With GGA-PBE, we obtain for θ-tantalum nitride (+1.2% isotropic strain within the (0001) plane) (remark: without LO-TO splitting) an ω<sub>max</sub>(Γ) of 524 cm⁻¹. Calculations on RuIr2Ni (space group P3m1) with GGA-PBEsol (remark: without LO-TO splitting) yield an ω<sub>max</sub>(Γ) of 267 cm⁻¹. With PET-OMat-S (machine-learned potential), we obtain for tin carbide (space group Fm-3m, #225) (remark: without LO-TO splitting) an ω<sub>max</sub>(Γ) of 250 cm⁻¹. With r2SCAN meta-GGA, we obtain for CrTa (space group Cmmm) (remark: without LO-TO splitting) an ω<sub>max</sub>(Γ) of 237 cm⁻¹. Calculations on Ti<sub>2</sub>CaPbO<sub>6</sub> (space group I-42m, #121) with MACE-MPA-0 (machine-learned potential) (remark: without LO-TO splitting) yield an ω<sub>max</sub>(Γ) of 777 cm⁻¹. In the lab, Ge0.25Si0.75 (diamond-type random alloy, Fd-3m) shows a highest zone-centre phonon of 502 cm⁻¹ (film, 300 K, Raman scattering). Calculations on ordered Ge<sub>0.25</sub>Si<sub>0.75</sub> (space group P3m1, #156) (+1.5% isotropic strain within the (0001) plane) with GGA-PBE (remark: without LO-TO splitting) yield an ω<sub>max</sub>(Γ) of 464 cm⁻¹. Calculations on Ni<sub>2</sub>Pd<sub>2</sub>GeSi<sub>3</sub> (space group Pm, #6) with GGA-PBEsol (remark: without LO-TO splitting) yield an ω<sub>max</sub>(Γ) of 410 cm⁻¹. With DFT-LDA, we obtain for a 2D form of ordered W<sub>0.5</sub>Mo<sub>0.5</sub>S<sub>2</sub> (remark: without LO-TO splitting) an ω<sub>max</sub>(Γ) of 465 cm⁻¹.